First-principles data

compound & symmetry & case & method & remark & result & measured \\
\hline
rhenium nitride tetrachloride & I4, tetragonal & W on the Re site ($\mathrm{W_{Re}}$), 1/4 substitution & rev-vdW-DF2 & - & net spin moment of the cell 1 μB; largest spin moment on one atom 0.242 μB & - \\
Ti2SnGeO8 & Immm & (010) surface, 9.8 Å film & PBE & doubtful: it includes the strain energy of another functional's geometry & surface energy 0.98 J/m² & - \\
portlandite (CaH$_{2}$O$_{2}$) & - & atomically thin sheet, number of layers: 4 & HSE06@PBE & - & calculated smallest direct gap 5.333 eV & - \\
NaAu$_{2}$ & Fd-3m, cubic & - & r²SCAN+D3(BJ) & - & density of states within about 0.4 eV of the Fermi level 0.252 states/eV per atom & - \\
ZnMg$_{2}$O$_{3}$ & P-3m1, trigonal & Ga on the Zn site ($\mathrm{Ga_{Zn}}$), 1/4 substitution & PBEsol & - & lattice constant a 3.015 Å; lattice constant c 7.370 Å; mean distance from the doped site to its 6 nearest neighbours 2.144 Å; change in volume per atom 2.136 % & - \\
ordered Sn$_{0.5}$Ge$_{0.5}$O$_{2}$ & P-42$_{1}$m, tetragonal & (001) surface, slab thickness = 6.1 Å & PBE0@PBE & - & calculated smallest direct gap 3.841 eV & - \\
zirconium nitride fluoride & F-43m, cubic & (110) surface, slab thickness = 9.1 Å & PBEsol & - & mean distance to the nearest neighbour 2.145 Å; distance between the film's outermost nuclei 8.112 Å; shortest distance between two atoms 2.041 Å & - \\
Zn$_{2}$Cd$_{2}$Se$_{3}$Te & Cm, monoclinic & (010) surface, slab thickness = 6.3 Å & PBE+D3 & - & electron affinity 3.73 eV & - \\
montroydite (mercuric oxide) & Pnma, orthorhombic & Br on the O site ($\mathrm{Br_{O}}$), 1/16 substitution & r²SCAN+D4 & doubtful: it includes the strain energy of another functional's geometry & substitution energy 1.40 eV & - \\
tin dioxide & I-42d, tetragonal & (110) surface, slab thickness = 8.3 Å & r2SCAN & - & calculated smallest direct gap 1.953 eV & bulk SnO2 (rutile, P42/mnm): band gap = 3.8 eV (powder, UV-vis-NIR diffuse reflectance) \\
molybdenum mononitride & P6$_{3}$/mmc, hexagonal & Sn on the Mo site ($\mathrm{Sn_{Mo}}$) (site 2 of 2), 6.25% Sn doping & PBE & - & density of states within about 0.4 eV of the Fermi level 0.433 states/eV per atom & - \\
AuLiS & Fddd, orthorhombic & - & PBE0+D4 & - & calculated widest gap near the Fermi level 2.868 eV; calculated gap between filled and empty levels 2.868 eV & - \\
cubic palladium diselenide & - & Br on the Se site ($\mathrm{Br_{Se}}$), 1/16 substitution & LDA & doubtful: it includes the strain energy of another functional's geometry & substitution energy -0.27 eV & - \\
silver chloride & - & (001)-cut slab, approx. thickness 11 Å, Cu instead of the outermost Ag & r2SCAN & - & electron affinity 4.50 eV & - \\
Ni$_{2}$RuSi$_{6}$ & P-3m1, trigonal & (10-10) surface, slab thickness = 6.7 Å & PET-OMat-S (machine-learned potential) & - & surface energy 1.30 J/m² & - \\
B27 iron monoboride & - & - & PBE & doubtful: it includes the strain energy of another functional's geometry & energy of formation -0.37 eV per atom & formation enthalpy = -71.2 kJ/mol (orthorhombic) \\
Sn$_{2}$Hg$_{2}$CaSr$_{3}$ & P-4m2, tetragonal & - & PET-MAD-S 1.6 (machine-learned potential) & - & shear modulus (Hill average) 30.96 GPa; Young's modulus (Hill average) 73.60 GPa; highest zone-centre vibration of the computed cell 173.7 cm⁻¹; energy of mixing from Sr2HgSn and Ca2HgSn in the Fm-3m structure 7.916 meV/atom; Poisson's ratio (Hill average) 0.189; longitudinal speed of sound in a polycrystal 3.575 km/s & - \\
Rh$_{2}$LiAs & Fm-3m, cubic & - & PBEsol & - & lattice constant a 5.851 Å & - \\
ordered Ge$_{0.5}$Si$_{2.5}$N$_{4}$ & Pm, monoclinic & neutral Si-site vacancy ($\mathrm{V_{Si}}$) (site 2 of 5), calculated in a cell of 28 atoms & r²SCAN+D3(BJ) & - & net spin moment of the cell 4 μB; largest spin moment on one atom 0.740 μB & - \\
NiPt$_{2}$Co & Pmmm, orthorhombic & (110) surface, slab thickness = 8.7 Å & PET-OMat-S (machine-learned potential) & - & surface energy 1.70 J/m² & - \\
ordered W$_{0.4}$Mo$_{0.6}$ & C2/m, monoclinic & (110) surface, slab thickness = 12.6 Å & PBEsol & - & mean distance to the nearest neighbour 2.621 Å; distance between the film's outermost nuclei 11.35 Å; shortest distance between two atoms 2.506 Å & - \\
dicopper tin trisulfide & Cc, monoclinic & (010) surface, slab thickness = 17.5 Å & PBE & doubtful: the gap is so narrow that the bands may be crossed or inverted & calculated smallest direct gap 0.028 eV & - \\
Sc2InN3 & P-3m1 & (10-10) surface, 11.1 Å film & PBEsol & - & ionization potential 3.74 eV & - \\
ordered MoS$_{1.5}$Se$_{0.5}$ & Pmm2, orthorhombic & neutral S-site vacancy ($\mathrm{V_{S}}$) (site 2 of 3), 24-atom supercell, elemental reference states & PBE+D3(BJ) & - & defect formation energy 3.26 eV & - \\
Ga$_{3}$TeSe$_{2}$ & - & atomically thin sheet & PET-OMAD-S+D3(BJ) (machine-learned potential) & - & energy of formation -0.33 eV per atom & - \\
MnP-type palladium monogermanide & Pnma, orthorhombic & (010) surface, slab thickness = 7.2 Å & revPBE & doubtful: it includes the strain energy of another functional's geometry & surface energy 1.03 J/m² & - \\
ordered Mg$_{0.5}$Zn$_{0.5}$O & Cm, monoclinic & (010) surface, slab thickness = 6.6 Å & optB88-vdW & - & electron affinity 3.49 eV & - \\
ScGa3Al2N6 & Cm & neutral Ga vacancy (site 3 of 3), 36-atom cell & r²SCAN+rVV10 & - & calculated widest gap near the Fermi level 1.689 eV; calculated gap between filled and empty levels 0.132 eV & - \\
Sr2Pt5Cd5 & Amm2 & neutral Cd vacancy (next to 2 Cd and 6 Pt), 36-atom cell & PBEsol & - & density of states within about 0.4 eV of the Fermi level 0.405 states/eV per atom & - \\
Al$_{2}$Zn$_{2}$Pt$_{7}$Pd$_{5}$ & I-42m, tetragonal & - & PET-OMat-S (machine-learned potential) & - & volume 15.0 Å³ per atom & - \\
Ta$_{2}$Se$_{3}$S$_{2}$ & C2/m, monoclinic & - & PBE+D3(BJ) & doubtful: the cell and its end members may not have kept one structure & energy of mixing from Ta2S5 and Ta2Se5 in the C2/m structure 10.41 meV/atom & - \\
SnGeSi$_{6}$O$_{16}$ & C2, monoclinic & neutral O-site vacancy ($\mathrm{V_{O}}$) (site 4 of 8), 24-atom supercell, elemental reference states & LDA & doubtful: it includes the strain energy of another functional's geometry & defect formation energy 3.79 eV & - \\